* Ca<sub>2</sub>BiO<sub>2</sub>(AsO<sub>4</sub>) (Cmc2<sub>1</sub>, No. 36): r2SCAN V/N 15 Å³ per atom; vs experiment: volume 14.75 Å³/atom (diffraction)